Compound  Symmetry  Case  experimental value  Method  Remark  Result
Pb₂GaVO₆  P4/mmm, No. 123  -  -  vdW-DF-cx  -  cell volume per atom 11.6 Å³ per atom
LuPb2SbO6  P4/mmm  -  -  PBEsol  -  cell volume per atom 14.2 Å³ per atom
SnGeGaSb3Te8  Pm  -  -  LDA  -  average DOS within approximately ±0.4 eV of the Fermi level 0.407 states/eV per atom
TiTe₂  -  ultrathin sheet  -  HSEsol  -  calculated lowest direct band-gap energy E_dir 0.960 eV
monoclinic BaBiO₃  C2/m, No. 12  +1% biaxial strain in the (001) plane  -  r2SCAN  -  calculated VBM–CBM gap 0.23 eV
HfCo3  R-3m  -  -  PET-OMat-S (machine-learned potential)  -  elastic stiffness coefficient c44 45.34 GPa; Poisson's ratio (Hill) 0.349; longitudinal sound speed in the polycrystalline material 4.429 km s⁻¹; shear sound speed (polycrystalline) 2.134 km s⁻¹; Debye temperature from elastic constants 305.5 K
4H-SiC  P6₃mc, No. 186  at 8 GPa  SiC (4H, P63mc) at ambient pressure: static permittivity 10  PBEsol  -  static dielectric constant 10.4
W₃S₄Se₂  -  ultrathin sheet, +1.2% biaxial strain in its plane  -  PBEsol  doubtful  E_vac − E_CBM 3.62 eV
GeZrO₄  Cmmm, No. 65  -1% uniaxial strain along [010]  unstrained GeZrO4 (I41/a): volume 10.41 Å³/atom (diffraction)  PET-MAD-S 1.6 (machine-learned potential)  -  cell volume per atom 11.0 Å³ per atom
InI  Cmcm  -  volume 37.20 Å³/atom (diffraction)  rev-vdW-DF2  -  cell volume per atom 37.0 Å³ per atom
TiSi  Cmmm, No. 65  +1.5% biaxial strain in the (001) plane  -  LDA  -  average DOS within approximately ±0.2 eV of the Fermi level 0.546 states/eV per atom; strain energy E_s 4.202 meV per atom; half-trace of the in-plane stress tensor (compression negative) 3.241 GPa
HfTiGe2  Pmma  -  -  r²SCAN+rVV10  -  average DOS within approximately ±0.4 eV of the Fermi level 0.455 states/eV per atom